Simulation summary

r²SCAN run on LuBF6 [I-4] finished: formation energy per atom = -3.7 eV atom⁻¹
GGA-PBE run on cesium thallium copper fluoride Cs2TlCuF6 [Fm-3m] finished: ρ = 5.61 g/cm^3, energy relative to the most stable decomposition products = 40 meV per atom, cohesive energy per atom = 3.51 eV atom⁻¹
r²SCAN run on sodium lithium chromium oxide NaLi3CrO5 [P-1] finished: net magnetization = 0.0 μ_B/atom
r²SCAN run on europium yttrium tantalum oxide Eu2YTaO6 [R-3] (remark: the magnetic order is undecided) finished: maximum atomic magnetic moment μ_max = 6.70 Bohr magnetons, saturation magnetization = 0.00 T, lowest energy among non-FM spin configurations, referenced to FM = 0.0 meV per magnetic atom
r²SCAN run on Cr3TcO8 [Cmmm] finished: computed VBM–CBM gap = 0.0 eV
r²SCAN run on TcK2OF4 [P4/mmm] finished: formation energy per atom = -2.7 eV atom⁻¹
r²SCAN run on KIOF4 [P1] finished: ρ = 3.20 g/cm^3, energy relative to the most stable decomposition products = -37 meV per atom, cohesive energy per atom = 3.08 eV atom⁻¹
r²SCAN+rVV10 run on potassium ruthenium bromide K2RuBr6 [I4/mmm] finished: ρ = 4.10 g/cm^3, energy relative to the most stable decomposition products = -54 meV per atom, cohesive energy per atom = 3.06 eV atom⁻¹
r²SCAN run on C15 Co2Ti finished: formation energy per atom = -0.2 eV atom⁻¹
r²SCAN run on hafnium tungsten boride HfW2B6 [P63/mmc] finished: net magnetization = 0.0 μ_B/atom
r²SCAN+rVV10 run on rubidium gold arsenide RbAu2As4 [I4/mmm] finished: formation energy per atom = -0.1 eV atom⁻¹
r²SCAN+rVV10 run on ZnTe (zinc telluride) [Cmcm] finished: ρ = 6.60 g/cm^3, energy relative to the most stable decomposition products = 271 meV per atom, cohesive energy per atom = 2.36 eV atom⁻¹, density of states at the Fermi level = 0.26 per eV per atom; vs measured: ZnTe (F-43m): cohesive energy = 109 kcal/mol; ZnTe (sphalerite type, F-43m): density = 5.641 g/cm³ (298 K, X-ray diffraction)
HSEsol run on magnesium beryllium phosphide MgBe2P2 [P-3m1] finished: computed lowest direct bandgap = 3.48 eV, ρ = 2.47 g/cm^3, energy relative to the most stable decomposition products = -97 meV per atom
r²SCAN run on Ta-Ni compound TaNi3 [Pmmn] finished: formation energy per atom = -0.3 eV atom⁻¹
GGA-PBE run on Cu2Sb-type ZnMnSb [P4/nmm] finished: ρ = 7.59 g/cm^3, energy relative to the most stable decomposition products = 22 meV per atom, cohesive energy per atom = 2.58 eV atom⁻¹, density of states at the Fermi level = 0.52 per eV per atom; vs measured: density = 7.11 g/cm³ (ZrSiSe type, refined occupancies Mn 0.889, Zn 0.942, X-ray diffraction)
GGA-PBE run on CaCu5-type Co5Gd finished: atomic volume = 14 Å³ per atom; vs measured: volume = 14.12 Å³/atom (diffraction)
DD-r²SCANH with spin-orbit coupling run on TlAsF6 (thallium(I) hexafluoroarsenate) [R-3m] finished: smallest vertical gap relative to the band gap Eg, both from DD-r2SCANH = 0.17 eV
r²SCAN run on Rb2NaFe2S4 [C2/m] finished: ρ = 3.05 g/cm^3, cohesive energy per atom = 3.72 eV atom⁻¹
HSE06 run on BiGe3Te2 [R-3m] finished: computed VBM–CBM gap = 0.0 eV
r²SCAN+U run on MnFeO3 [Cc] finished: lowest energy among non-FM spin configurations, referenced to FM = -132.6 meV per magnetic atom
r²SCAN run on vanadium iron arsenide VFeAs2 [Pmc21] finished: maximum atomic magnetic moment μ_max = 2.59 Bohr magnetons, saturation magnetization = 0.00 T, magnitude of the spin polarisation P at the Fermi energy = 0.0 %, lowest energy among non-FM spin configurations, referenced to FM = -38 meV per magnetic atom
r²SCAN+rVV10 run on rubidium platinum arsenide Rb2PtAs2 [Cmcm] finished: shear modulus = 12 GPa, Young's modulus E = 31 GPa
r²SCAN run on manganese iron antimonide Mn6Fe3Sb8 [C2] finished: ρ = 7.17 g/cm^3, energy relative to the most stable decomposition products = 84 meV per atom, cohesive energy per atom = 3.24 eV atom⁻¹, density of states at the Fermi level = 0.53 per eV per atom
r²SCAN+U run on MgNiO2HF [Pmmn] finished: formation energy per atom = -2.1 eV atom⁻¹